{"compound": "MgSb2Po2I4", "space_group": "P3m1", "method": "HSE06 with spin-orbit coupling", "HSE06 valence-band-edge Rashba constant [eV Å]": 3.78, "overall uniaxial spin fraction at the conduction band minimum in HSE06 [%]": 50, "difference between the minimum direct gap and the fundamental gap (HSE06+SOC) [eV]": 0.01, "overall single-axis fraction of the VBM spin texture (HSE06) [%]": 50, "valley splitting Δv of the valence band edge at the HSE06 level [meV]": 0.000}
{"compound": "HgIn2Se4", "space_group": "I-4", "observed": "band gap 1.58 eV (experimental column of Table 2)", "method": "HSE", "calculated energy band gap [eV]": 1.46}
{"compound": "ScAlNb2N4", "space_group": "P-3m1", "method": "r2SCAN+rVV10", "volume [Å3/atom]": 10.1}
{"compound": "SnWO3F2", "space_group": "P1", "method": "r²SCAN", "calculated EP at the smallest direct gap [eV]": 0.08}